## CdRh2S4 in Fd-3m, temperature: 300, grain: 50
Boltzmann equation in the hybrid HSE06 results
mean lattice thermal conductivity at 300 K by the Boltzmann equation in HSE06: 21.20 W/(m K)
lattice thermal conductivity in its worst direction at 300 K by the Boltzmann equation in HSE06: 21.20 W/(m K)
ratio of the best direction's lattice thermal conductivity to the worst's at 300 K by the Boltzmann equation in HSE06: 1.00
mean width of the phonons, as a share of their frequency, at 300 K by the Boltzmann equation in HSE06: 0.31 %
share of the lattice thermal conductivity that is tunnelling between modes at 300 K by the Boltzmann equation in HSE06: 1.36 %
mean lattice thermal conductivity in HSE06 at 300 K in grains of 50 nm: 6.5 W/(m K)

## 2H-cuprous chromite, temperature: 300
Boltzmann equation in the hybrid HSE06 results
remark: without scattering by spins
mean lattice thermal conductivity at 300 K by the Boltzmann equation in HSE06: 78.24 W/(m K)
lattice thermal conductivity in its worst direction at 300 K by the Boltzmann equation in HSE06: 70.90 W/(m K)
ratio of the best direction's lattice thermal conductivity to the worst's at 300 K by the Boltzmann equation in HSE06: 1.31
observed: CuCrO2 (R-3m): thermal conductivity 5.5 W/(m K) (polycrystal, 300 K)